Computed values

According to Boltzmann equation in r²SCAN+rVV10, tetragonal BiClO has a r2SCAN BTE coherent share of κ$_{lat}$ at 300 K of 3.51 %, a max/min LTC anisotropy at 300 K (DFT-r2SCAN + BTE) of 3.75, a minimum principal component of κ$_{ph}$(300 K) from the BTE at the r²SCAN level of 1.41 W m⁻¹ K⁻¹, a r2SCAN BTE mode-averaged phonon linewidth normalized by frequency at 300 K of 2.96 % and an isotropically averaged lattice contribution to the thermal conductivity at 300 K (vdW-corrected r2SCAN) of 4.01 W m⁻¹ K⁻¹. In the lab, it shows a thermal conductivity of 1.2 W/(m K) (polycrystal, in the basal plane, 295 K).
According to Boltzmann equation in r²SCAN, AlCu$_{2}$InSSe$_{3}$ (space group P1, triclinic) has a r2SCAN BTE coherent share of κ$_{lat}$ at 300 K of 1.79 %, a max/min LTC anisotropy at 300 K (DFT-r2SCAN + BTE) of 1.10, a minimum principal component of κ$_{ph}$(300 K) from the BTE at the r²SCAN level of 4.73 W m⁻¹ K⁻¹, a r2SCAN BTE mode-averaged phonon linewidth normalized by frequency at 300 K of 2.80 % and a κ$_{l}$,avg (300 K, phonon BTE, r2SCAN) of 4.96 W m⁻¹ K⁻¹.
According to Boltzmann equation in r²SCAN+rVV10, La2S3 (space group Pnma) has a r2SCAN BTE coherent share of κ$_{lat}$ at 300 K of 7.00 %, a max/min LTC anisotropy at 300 K (DFT-r2SCAN + BTE) of 1.88, a minimum principal component of κ$_{ph}$(300 K) from the BTE at the r²SCAN level of 2.05 W m⁻¹ K⁻¹, a r2SCAN BTE mode-averaged phonon linewidth normalized by frequency at 300 K of 1.80 % and a κ$_{l}$,avg (300 K, phonon BTE, r2SCAN) of 2.85 W m⁻¹ K⁻¹. Experimentally, La2S3 (phase not stated) has a thermal conductivity of 2.3 W/(m K) (293 K).
According to Boltzmann equation in r²SCAN+rVV10, ZrSnTe$_{4}$ (zirconium tin telluride) (space group Cmc2$_{1}$, orthorhombic) has a r2SCAN BTE coherent share of κ$_{lat}$ at 300 K of 2.00 %, a max/min LTC anisotropy at 300 K (DFT-r2SCAN + BTE) of 7.21, a lowest directional κ$_{L}$ at 300 K (r2SCAN+vdW) of 0.82 W m⁻¹ K⁻¹, an average frequency-normalised phonon broadening at 300 K from r2SCAN including dispersion interactions of 1.7 % and a κ$_{l}$,avg (300 K, phonon BTE, r2SCAN) of 2.92 W m⁻¹ K⁻¹.
According to Boltzmann equation in r²SCAN, CaMg$_{2}$N$_{2}$ (calcium magnesium nitride) (space group P$\bar{3}$m1, trigonal) has a r2SCAN BTE coherent share of κ$_{lat}$ at 300 K of 2.06 %, a max/min LTC anisotropy at 300 K (DFT-r2SCAN + BTE) of 1.27, a minimum over directions of the r2SCAN lattice thermal conductivity (LTC) at 300 K of 12.8 W m⁻¹ K⁻¹, a r2SCAN BTE mode-averaged phonon linewidth normalized by frequency at 300 K of 1.59 % and a κ$_{l}$,avg (300 K, phonon BTE, r2SCAN) of 15.13 W m⁻¹ K⁻¹.
At the Boltzmann equation in r²SCAN level, TiGeO4 (space group Cmmm) shows a r2SCAN BTE coherent share of κ$_{lat}$ at 300 K of 2.54 %, a max/min LTC anisotropy at 300 K (DFT-r2SCAN + BTE) of 2.14, a minimum over directions of the r2SCAN lattice thermal conductivity (LTC) at 300 K of 12.87 W m⁻¹ K⁻¹, a r2SCAN BTE mode-averaged phonon linewidth normalized by frequency at 300 K of 2.34 % and a κ$_{l}$,avg (300 K, phonon BTE, r2SCAN) of 19.00 W m⁻¹ K⁻¹.
At the Boltzmann equation in r²SCAN level, ordered ZnSe$_{0.25}$S$_{0.75}$ (space group P$\bar{4}$3m, cubic) shows a r2SCAN BTE coherent share of κ$_{lat}$ at 300 K of 1.00 %, a max/min LTC anisotropy at 300 K (DFT-r2SCAN + BTE) of 1.00, a minimum principal component of κ$_{ph}$(300 K) from the BTE at the r²SCAN level of 21.05 W m⁻¹ K⁻¹, a r2SCAN BTE mode-averaged phonon linewidth normalized by frequency at 300 K of 1.50 %, a κ$_{l}$,avg (300 K, phonon BTE, r2SCAN) of 21.05 W m⁻¹ K⁻¹ and an average lattice thermal conductivity at 300 K for a grain size of 20 nm (r2SCAN) of 3.34 W m⁻¹ K⁻¹.
According to Boltzmann equation in r²SCAN, AlB$_{6}$BiO$_{18}$Sr$_{6}$ (space group R$\bar{3}$, rhombohedral) has a r2SCAN BTE coherent share of κ$_{lat}$ at 300 K of 25.26 %, a max/min LTC anisotropy at 300 K (DFT-r2SCAN + BTE) of 1.17, a minimum principal component of κ$_{ph}$(300 K) from the BTE at the r²SCAN level of 1.55 W m⁻¹ K⁻¹, a mean fractional phonon linewidth ⟨Γ/ω⟩ at T = 300 K from r²SCAN of 3.3 % and a κ$_{l}$,avg (300 K, phonon BTE, r2SCAN) of 1.64 W m⁻¹ K⁻¹.